MgCu2SiSe3Te(010) surface (Cm), 4.1 Å thin film by PBEsol => ionization energy 5.5 eV
Mg2Cd3Te5 (I-4m2) by PBEsol+D3(BJ) => theoretical smallest direct gap 1.296 eV; vs measured: Cd0.6Mg0.4Te (alloy, F-43m): band gap = 2.35 eV (film, 5 K)
InAu2Sb(100) surface (Pmmn), 6.6 Å thin film by LDA => density of states within about 0.2 eV of the Fermi level 0.365 states/eV per atom
Al5NAs3Sb (Cm), Si_As (site 1 of 3), site fraction 1/18 by r2SCAN+D3(BJ)-ATM (remark: doubtful: it includes the strain energy of another functional's geometry) => substitution energy 1.9 eV
Sr2MgIr4Sb3 (C222), Pd_Ir (site 1 of 3), site fraction 1/12 by HSE06 => density of states within about 0.4 eV of the Fermi level 0.413 states/eV per atom
Mn2Au3Al (P4mm), (110) surface, 9.5 Å film by optB88-vdW => work function 4.7 eV
Rh3Ni(111) surface (Pm-3m), 4.3 Å thin film by HSE06 => spin polarisation near the Fermi level -23.29 %, largest spin moment on one atom 1.395 μB
Pd15AuSn4 (P4/mmm), neutral V_Pd (site 1 of 6), 40-atom cell, μ_i = μ_i(pure element) by r²SCAN => defect formation energy 1.1 eV